| formula | symmetry | system | functional | result | experiment |
|---|---|---|---|---|---|
| rhombohedral Tl6TeO6 | R-3 | (0001) surface plane, 7.5 Å film | DFT (r2SCAN) | valence band maximum below the vacuum level 5.77 eV | - |
| sphalerite ZnTe | - | - | PBEsol+D3(BJ)-ATM | mean atomic volume 27.0 A^3/atom | volume = 28.22 Å³/atom (diffraction) |